Simulation summary

Calculations on cubic BeBi₃PS₄ (#215) with revTPSS (remark: doubtful) yield a CBM effective mass of 0.34 mₑ.
With DFT-r2SCAN, we obtain for trigonal MgZn₃O₄ (#156) (biaxially strained by +2% in the (0001) plane, cell otherwise fixed) a CBM effective mass of 0.23 mₑ.
Calculations on TiNb3Ir8 (P-4m2) with optB88-vdW (remark: doubtful: it includes the strain energy of another functional's geometry) yield a ΔH_f of -0.27 eV atom⁻¹.
Calculations on trigonal Zr₂S₃Se (#156) with optB88-vdW yield a calculated direct band gap of 1.015 eV.
Calculations on rutile (TiO₂) ([110]–[001] shear strain: +5.4%) with rigid-ion Morse (force field) yield a strain energy of 12.93 meV atom⁻¹ and a τ_shear of 7.348 GPa.
With DFT-PBE, we obtain for α-quartz GeO2 (P3221) a B_0 of 40 GPa. When it is measured, the bulk modulus is 39.2 GPa (single crystal, high-pressure single-crystal X-ray diffraction).
With PBE+D3, we obtain for a sheet of Sb2Te3 (+6% biaxial strain in its plane) a calculated VBM–CBM gap of 0.20 eV.
Calculations on cubic Pt (#225) (ε_biax = -1.2% in the (111) plane) with LAK yield an average volume per atom of 16.0 Å3/atom. As measured, unstrained Pt (Fm-3m) has a volume of 15.09 Å³/atom (diffraction).
With RPBE, we obtain for Co2FeSi (Fm-3m) (remark: without LO-TO splitting) a top zone-centre optical mode of 303 1/cm.
With vdW-DF, we obtain for ferroelectric orthorhombic HfO₂ (under uniaxial strain of -0.8% in the [010] direction) an average volume per atom of 11.6 Å3/atom. Experiment gives unstrained HfO2 (P21/c) a volume of 11.53 Å³/atom (diffraction).
With DFT (LDA), we obtain for trigonal Ge₂Ga₂S₅ (#164) (remark: without LO-TO splitting) a top zone-centre optical mode of 325 1/cm.
With DFT-PBEsol, we obtain for orthorhombic MgZn₂O₃ (#44) (ε_biax = -1.6% in the (001) plane) a longest Mg bond length in the first coordination shell of 1.964 Å.
With DFT-PBEsol, we obtain for orthorhombic RbYOTe (#25) (ε_biax = -2.25% in the (001) plane) a strain energy of 5.295 meV atom⁻¹ and a direction-averaged in-plane stress σ_ip (positive for tension) of -1.086 GPa.
With DFT-PBEsol, we obtain for a sheet of VS2 (-1.5% uniaxial strain in its plane, at right angles to a shortest lattice vector) a net magnetic moment μ of 0.28 μ_B/atom.
With DFT-PBE, we obtain for hexagonal Ti₆SnSb (#187) (at p = 7.5 GPa) a N(E) within ~0.2 eV of E_F of 1.167 states/eV per atom.
With SevenNet-l3i5 (machine-learned potential), we obtain for orthorhombic PbSrCuO₃ (#44) a lowest optical phonon frequency at Γ (imaginary shown as negative) of -119.2 1/cm.
With EAM (force field), we obtain for orthorhombic TiCoCu (#74) a lowest optical phonon frequency at Γ (imaginary shown as negative) of 60.14 1/cm.
Calculations on trigonal Zn₂SSe (#156) with DFT-r2SCAN yield a ΔH_f of -0.90 eV atom⁻¹.
With DFT-PBE, we obtain for monoclinic Mg₅CdO₆ (#12) (same cell size and shape as Mg₅ZnO₆) a calculated direct band gap of 3.565 eV.
With DFT-PBE, we obtain for rhombohedral FeBS₃ (#167) (remark: doubtful) a calculated VBM–CBM gap of 0.00 eV.
With optB88-vdW, we obtain for monoclinic WMoTe₄ (#11) (remark: doubtful: it includes the strain energy of another functional's geometry) a ΔH_f of -0.14 eV atom⁻¹.
With DFT-r2SCAN, we obtain for tetragonal RuCoAl₂ (#123) a N(E) within ~0.2 eV of E_F of 0.437 states/eV per atom and an average Fermi velocity of 4.923 10⁵ m/s.
With DFT-PBE, we obtain for monoclinic Sn₃GeSi₂N₈ (#6) (ε_biax = -1.5% in the (001) plane) an average volume per atom of 13.7 Å3/atom.
With PBE+D3(BJ), we obtain for trigonal MoVS₂Te₂ (#156) (under uniaxial strain of -1.5% in the [11̄00] direction) a N(E) within ~0.2 eV of E_F of 0.284 states/eV per atom, a spin polarization near the Fermi level of -54.08 %, a highest spin moment of any atom of 0.587 μ_B, a strain energy of 2.119 meV atom⁻¹ and a σ (uniaxial, tension positive) of -2.294 GPa.
Calculations on Hf4Ni7Ge6 (Im-3m) with PET-OMat-S (machine-learned potential) yield a B_0 of 160 GPa.
Calculations on orthorhombic Pb₃ZrSn₂O₉ (#25) with DFT-r2SCAN yield a longest O bond length in the first coordination shell of 2.198 Å.
Calculations on InAl2BP4 (P3m1) (+1.5% uniaxial strain along [0001]) with HSE06@PBE yield a calculated direct band gap of 0.965 eV.
With PET-OMat-S (machine-learned potential), we obtain for FePtPd2Ni4 (P4mm) a ΔH_f of -0.05 eV atom⁻¹.
With PBE+U, we obtain for RbFeGeO4 (Pnma) a highest spin moment of any atom of 4.230 μ_B.
With MEAM (force field), we obtain for CoPt (Pm-3m) an average volume per atom of 13.2 Å3/atom. In the lab, CoPt (P4/mmm) shows a volume of 13.34 Å³/atom (diffraction).
Calculations on monoclinic In₄S₃Te₃ (#8) (biaxially strained by -3% in the (100) plane, cell otherwise fixed) with MACE-MPA-0+D3(BJ) (machine-learned potential) yield a strain energy of 16.33 meV atom⁻¹ and a direction-averaged in-plane stress σ_ip (positive for tension) of -3.518 GPa.
With optB88-vdW, we obtain for monoclinic Ru₂CuAl₆ (#12) a lowest optical phonon frequency at Γ (imaginary shown as negative) of 106.0 1/cm.